Compound & Symmetry & Case & expt. & Theory & Result \\
\hline
3R-Lu$_2$CCl$_2$ & - & - & - & r2SCAN+rVV10 & frequency of the softest optical mode at the Brillouin-zone center 92 cm⁻¹; top of the phonon spectrum at Γ with the LO–TO correction applied 590 cm⁻¹; average frequency ω$_{avg}$ of the polar lattice vibrations 177 cm⁻¹ \\
Na$_2$LuScO$_4$ & R$\bar{3}$m & temperature: 300 & - & r2SCAN & maximum directional lattice thermal conductivity at 300 K from the Boltzmann transport equation with r2SCAN 11.01 W/(m K); lowest directional κ$_L$ at 300 K (r2SCAN) 3.15 W/(m K); ratio of the largest to the smallest principal lattice thermal conductivity at 300 K calculated with r2SCAN 3.5; isotopically pure average lattice thermal conductivity at 300 K (r2SCAN, BTE) 8.39 W/(m K); average phonon linewidth-to-frequency ratio at 300 K from the Boltzmann transport equation with r2SCAN 2.3 %; phonon MFP at 50% of cumulative κ$_L$ at 300 K from the Boltzmann transport equation with r2SCAN 21.3 nm \\
ThTiO$_4$ & P2$_1$/c & - & - & r2SCAN, of the electrons alone, at long wavelengths & optical index n 2.300; Δn 0.084 \\
ThCN & C2/m & - & - & r2SCAN+rVV10 & formation enthalpy -1.16 eV atom⁻¹ \\
Pd$_6$PbSe$_2$ & I4mm & - & - & r2SCAN & magnetic moment 0.00 μB per atom \\
As$_4$Te$_3$S$_3$ & Pc & - & - & r2SCAN+rVV10 & formation enthalpy -0.08 eV atom⁻¹ \\
LiBaBS$_3$ & P2$_1$/c & - & - & r2SCAN+rVV10 & magnetic moment 0.00 μB per atom \\
thorium(IV) phosphide & I$\bar{4}$3d & - & band gap = 0.44 eV (experimental value quoted from Schoenes et al.) & HSE06 & calculated minimum direct energy gap 0.79 eV \\
ThPd$_2$ & Cmcm & - & - & r2SCAN & V/N 20.7 Å3/atom \\
diamminecadmium chloride & C2/m & - & - & r2SCAN+D4 & calculated energy band gap 4.20 eV \\
InTaOF$_4$ & P$\bar{1}$ & - & - & HSE06 & calculated energy band gap 2.96 eV \\
thallium pyrovanadate & P$\bar{3}$m1 & - & - & r2SCAN+rVV10, averaged at 300 K & direction-averaged hole mass 0.67 mₑ \\
BaCd$_2$ & Imma & - & - & r2SCAN & V/N 31.8 Å3/atom \\
HgIn2S4 & Fd-3m & - & - & the Wannier-Mott model (on r2SCAN's masses and permittivity) & Wannier exciton Bohr radius a$_X$ 43.6 Å; Wannier-Mott exciton binding energy 0.022 eV \\
bismuth tantalate & C2/c & - & BiTaO4 (Pnna): volume = 13.72 Å³/atom (diffraction) & r2SCAN & V/N 13.2 Å3/atom \\
Tl2Sr2O3 & I213 & - & - & r2SCAN & V/N 18.6 Å3/atom \\
La$_2$C$_2$Cl & C2/c & - & - & r2SCAN+rVV10 & density ρ 5.41 g/cc; decomposition energy (negative if stable) -52 meV per atom; cohesive energy 6.22 eV atom⁻¹; DOS at the Fermi level 0.26 per eV per atom \\
ZrBeSi & P$\bar{6}$m2 & - & - & PBEsol & room-temperature resistivity 12.5 uOhm cm \\
YbRhIn$_5$ & P4/mmm & - & - & phonons alone in r2SCAN, at 300 K & electronic mean free path ℓ at T = 300 K calculated with r²SCAN 13.9 nm \\
NaLi2Ir & Fm-3m & - & - & r2SCAN with spin-orbit coupling & E$_{inv}$ (r2SCAN, negative for inverted bands) -1.23 eV \\
rubidium silver bismuth chloride & Fm$\bar{3}$m & - & - & HSE06+D3 & formation enthalpy -1.50 eV atom⁻¹ \\
CrP$_2$H & R$\bar{3}$m & - & - & r2SCAN & ε$_{inf}$ 18.55 \\
K$_3$MgGa$_8$ & I$\bar{4}$m2 & - & - & PBEsol & formation enthalpy -0.11 eV atom⁻¹ \\
PdPbBi & P213 & - & - & r2SCAN+rVV10 & density ρ 11.33 g/cc; decomposition energy (negative if stable) 74 meV per atom; cohesive energy 3.51 eV atom⁻¹; DOS at the Fermi level 0.56 per eV per atom \\